SevenNet-0 (machine-learned potential) predicts that GeZnSn2O6 (R3) (remark: doubtful: it relaxed to a cell whose proportions differ from the given one's by over 8%) has a bulk modulus K of 32 GPa.

Experiment gives Na (Im-3m) a bulk modulus of 6.6 GPa (single crystal, 299 K, from single-crystal elastic constants). DFT (PBEsol) gives bcc elemental sodium a bulk modulus K of 8 GPa.

DFT (PBEsol) gives WGe2SiO8 (Cmm2) a bulk modulus K of 192 GPa.

Measurements on Si (Fd-3m) find a bulk modulus of 97.7 GPa. rSCAN predicts that elemental silicon-I has a bulk modulus K of 97 GPa.

DFT (PBE) gives CsRbHfI6 (F-43m) a bulk modulus K of 8 GPa.

DFT (PBE) predicts that TlBiTe2 (R-3m) has a bulk modulus K of 28 GPa.

PET-MAD-S 1.6+D3(BJ) (machine-learned potential) gives ordered NaI0.75Cl0.25 (Pm-3m) a bulk modulus K of 21 GPa.

Measurements on Pd (Fm-3m) find a bulk modulus of 190 GPa (298 K). PW91 predicts that Pd (Fm-3m) has a bulk modulus K of 169 GPa.

DFT (LDA) predicts that Ge2SSe (Pmc21) has a bulk modulus K of 43 GPa.

MACE-MPA-0 (machine-learned potential) gives Fe2NiB3 (Cmcm) a bulk modulus K of 235 GPa.

PET-OMAD-S+D3(BJ) (machine-learned potential) predicts that Cd2AsBr (P3m1) (on the lattice of Cd2AsI) has a bulk modulus K of 19 GPa.

In the lab, InN (Fm-3m) shows a bulk modulus of 170 GPa. WC gives B1 indium mononitride a bulk modulus K of 167 GPa.

rigid-ion Morse (force field) gives NiZnO2 (Cm) (remark: not the ground state) a bulk modulus K of 148 GPa.

SevenNet-0 (machine-learned potential) gives NbSnO4 (Cmmm) a bulk modulus K of 182 GPa.

As measured, SnS (Pnma) has a bulk modulus of 36.6 GPa (synchrotron powder XRD under pressure). vdW-DF-cx gives NaCl-type stannous sulfide a bulk modulus K of 65 GPa.

PET-OMat-S (machine-learned potential) predicts that ordered Zn0.75Hg0.25S0.5Se0.5 (Cm) has a bulk modulus K of 56 GPa.

DFT (PBE) gives Mg3SeTe2 (P6_3mc) a bulk modulus K of 37 GPa.

PET-MAD-S 1.6 (machine-learned potential) predicts that Sn2GeC (P3m1) has a bulk modulus K of 72 GPa.

MACE-MPA-0 (machine-learned potential) predicts that Co3Pd2Ni3 (Pm) has a bulk modulus K of 191 GPa.

r2SCAN+rVV10 predicts that ordered ZnSe0.5Te0.5 (P3m1) has a bulk modulus K of 58 GPa.

PET-OMat-S (machine-learned potential) predicts that Co3Pd2Ni2 (R3m) has a bulk modulus K of 186 GPa.

PET-OMat-S (machine-learned potential) predicts that In5Ga2P4As3 (R3m) has a bulk modulus K of 56 GPa.

In experiments on HfN (Fm-3m), the bulk modulus is 260 GPa. DFT (PBEsol) gives rock-salt HfN (Fm-3m) a bulk modulus K of 293 GPa.

optB88-vdW gives hafnium monoboride (Fm-3m) (lattice parameters set to HfC values) a bulk modulus K of 270 GPa.